Computed values

Nb2P2SeS (space group C2)
functional: DFT-PBEsol
density: 6.051 g/cm³
mean distance to the nearest neighbour: 2.482 Å
mean distance from Se to its 4 nearest neighbours: 2.645 Å
mean distance from S to its 4 nearest neighbours: 2.638 Å

Cs2PbSnI3Cl3 (space group Pmmm)
functional: DFT-PBE
density: 4.044 g/cm³
mean distance to the nearest neighbour: 3.169 Å
lattice constant a: 5.637 Å
lattice constant b: 6.155 Å
lattice constant c: 12.77 Å
mean distance from Cl to its 2 nearest neighbours: 2.905 Å

KSbO3 (space group R-3)
functional: DFT-PBEsol
density: 4.483 g/cm³
mean distance to the nearest neighbour: 2.125 Å
lattice constant a: 5.419 Å
lattice constant c: 18.25 Å
mean distance from K to its 6 nearest neighbours: 2.728 Å
measured: a = 5.361, c = 18.211 Å (diffraction)

FeZr2HfSc3Te2 (space group Pm)
functional: DFT-PBE
remark: doubtful
density: 6.962 g/cm³
mean distance to the nearest neighbour: 2.785 Å
lattice constant a: 7.671 Å
lattice constant b: 3.650 Å
lattice constant c: 7.824 Å
β of the conventional cell: 118.5 °